First-principles data

When rocksalt strontium sulphide is calculated with GGA-PBE, the calculated min. direct gap is 2.970 eV. Experimentally, it has a smallest direct gap of 4.83 eV (NaCl type, single crystal, 2 K, direct gap at X point).
When ordered In0.5Al0.5P in P-4m2 (-3.6% uniaxial strain along [100], other dimensions held) is calculated with WC, the calculated min. direct gap is 1.455 eV. Measurements on In0.5Al0.5P (alloy, F-43m) find a smallest direct gap of 2.69 eV (film, 5 K).
When rubidium bromide in Fm-3m (on the lattice of RbI) is calculated with PBE+SOC, the calculated min. direct gap is 3.781 eV. As measured, unstrained RbBr (NaCl structure, Fm-3m) has a band gap of 7.2 eV.
When half-Heusler titanium cobalt antimonide (at 4 GPa) is calculated with GW (G0W0 from PBE), the calculated min. direct gap is 1.969 eV.
We ran GW (G0W0 from PBE) on half-Heusler ScAuSn in F-43m and found that its calculated min. direct gap is 1.681 eV.
When antifluorite sodium telluride (-3% uniaxial strain along [001]) is calculated with GW (G0W0 from PBE), the calculated min. direct gap is 3.475 eV.
When Tl3TaO4 in I-43m is calculated with HSE06@PBE, the calculated min. direct gap is 3.705 eV.
We ran GW (G0W0 from PBE) on B1 lithium chloride and found that its calculated min. direct gap is 9.182 eV. In the lab, it shows a band gap of 9.4 eV (rock salt, mostly low-temperature values).
We ran GGA-PBE on wurtzite silicon carbide and found that its calculated min. direct gap is 3.942 eV. As measured, SiC (cubic, F-43m) has a smallest direct gap of 6.0 eV (300 K).
When GeSiC2 in R3m (-2.4% biaxial strain in the (11-20) plane) is calculated with HSE06@PBE, the calculated min. direct gap is 2.816 eV.
We ran PBE0@PBE on zinc-blende ZnS in F-43m and found that its calculated min. direct gap is 4.173 eV. Experiment gives it a band gap of 3.6 eV (sphalerite, at Γ).
When wurtzite GaP in P63mc is calculated with HSE, the calculated min. direct gap is 2.217 eV. Experiment gives GaP (wurtzite, P63mc) a band gap of 2.13 eV (nanostructure, 4 K).